Simulation summary

| Compound | Symmetry | System | Theory | Remark | Result | experimental value |
|---|---|---|---|---|---|---|
| Ti2PbBaO6 | Amm2 | - | hybrid DFT (HSE06) | - | calculated electronic band gap 3.87 eV | - |
| MoW2Ta | C2/c | (0 0 1) surface plane, 9.0 Å thick layer | WC | doubtful: it includes the strain energy of another functional's geometry | specific surface energy 3.34 J m⁻² | - |
| CoTiSi | P-62m | - | DFT-PBEsol | - | cell parameter a 5.966 Å; cell length c 3.685 Å | - |
| beta-tin Si | I41/amd | - | PET-OMAD-S (machine-learned potential) | - | mean atomic volume 15.0 Å³/atom | Si (Fd-3m): volume = 20.02 Å³/atom (298 K, diffraction) |
| InAgTe2 | R3m | (11-20) surface plane, 4.7 Å thick layer | DFT-PBEsol | - | conduction band minimum below the vacuum level 3.88 eV | - |
| Nb2Ta | Fmmm | (0 0 1) surface plane, 14.0 Å thick layer | DFT-PBE | - | specific surface energy 2.03 J m⁻² | - |
| BiSb3Te6 | - | neutral V_Te (site 4 of 6) in a sheet, 20 atoms/cell | DFT-PBEsol | - | vertical height h between the lowest and highest atoms 7.366 Å; avg. 1NN radial relaxation around the defect (+ outward, − inward) -0.150 Å; maximum host-atom displacement 0.323 Å | - |
| WN | P63/mmc | neutral N vacancy, 32-atom cell, N-rich | DFT-PBEsol | - | E_form 1.44 eV | - |
| Zn3AgTiP4 | P-43m | neutral Ti_P, 36 atoms/cell | DFT (r2SCAN) | - | avg. 1NN radial relaxation around the defect (+ outward, − inward) 0.392 Å; maximum host-atom displacement 2.157 Å | - |
| wurtzite AlSb | P63mc | (11-20) surface, 10.9 Å film | DFT (r2SCAN) | - | conduction band minimum below the vacuum level 3.79 eV | AlSb (zincblende, F-43m): electron affinity = 3.65 eV |
| AlY2Sc2N5 | R3m | neutral V_Y (site 1 of 2), 30 atoms/cell | DFT-PBE | doubtful: the moment doesn't fit the electron count, so bands are partly filled on this k-mesh | total spin magnetic moment of the cell 1.659 μ_B; maximum local spin moment 0.173 μ_B | - |
| WMoSi4 | C2/m | (100) surface, 11.8 Å film | optB88-vdW | - | electron work function 4.55 eV | - |
| LaSi2NbO8 | I-4m2 | (1 0 0) surface plane, 10.3 Å thick layer | DFT-PBEsol | - | ionization energy 6.96 eV | - |
| CuCoSi4 | R-3m | Ni_Co, 1 out of 4 | DFT (LDA) | - | average DOS within approximately ±0.4 eV of the Fermi level 0.293 states/eV per atom | - |
| Mo3WSeTe7 | P3m1 | neutral W_Mo (site 3 of 3), 36 atoms/cell | DFT-PBE | - | calculated widest band gap in the vicinity of the Fermi level 0.418 eV; calculated energy gap between occupied and unoccupied states 0.418 eV | - |
| MoPt2 | Immm | (001) surface, 12.4 Å film | r2SCAN+rVV10 | - | average DOS within approximately ±0.2 eV of the Fermi level 0.791 states/eV per atom | - |
| Sn3Mn6MgGe3 | P-6m2 | - | DFT (r2SCAN) | - | average DOS within approximately ±0.4 eV of the Fermi level 0.488 states/eV per atom; spin polarisation in the vicinity of the Fermi level 0.01 %; maximum local spin moment 2.850 μ_B | - |
| vacancy-ordered double perovskite Rb2PtCl6 | Fm-3m | Se substituting for Cl, 4.17% Se | DFT-PBEsol | - | calculated widest band gap in the vicinity of the Fermi level 0.576 eV; calculated energy gap between occupied and unoccupied states 0.000 eV | - |
| Cu4AgSm | F-43m | Au_Ag, 1 out of 4 | PET-OMat-S (machine-learned potential) | not the ground state | ΔE_sub -0.61 eV | - |
| rhombohedral BiI3 | R-3 | two-dimensional crystal, 1 ML | PBE+D3(BJ) | - | E_form -0.71 eV per atom | - |
| Sn3ZrTe8 | R-3m | - | DFT (r2SCAN) | - | average DOS within approximately ±0.4 eV of the Fermi level 0.532 states/eV per atom | - |
| R8 Ge | - | B_Ge (site 2 of 2), 1 out of 32 | PET-OMAD-S (machine-learned potential) | - | ΔE_sub 1.10 eV | - |
| InScN2 | P2/m | - | DFT (r2SCAN) | - | cell parameter a 5.588 Å; length of lattice vector b 3.256 Å; cell length c 7.971 Å | - |
| In5P4Sb | R3m | - | DFT-PBEsol | - | E_form -0.14 eV per atom | - |